Benchmark for tvalchrelidzeite (Hg3SbAsS3)

Volume
- calculated, r²SCAN+rVV10: 25.15 Å³/atom
- measured: 24.74 Å³/atom (diffraction)